crystal; space group; lab value; theory; mean atomic volume [Å^3/atom]
copper cobalt oxide Cu2CoO3; Pmmn; volume = 9.98 Å³/atom (diffraction); DFT-r2SCAN; 10.1
In5As3S3; Pmm2; -; DFT-r2SCAN; 28.6
vanadium beryllium tin antimonide VBe7Sn8Sb16; P1; -; DFT-r2SCAN; 28.7
indium gallium aluminum oxide InGaAl2O6; C2/c; -; DFT-r2SCAN; 11.6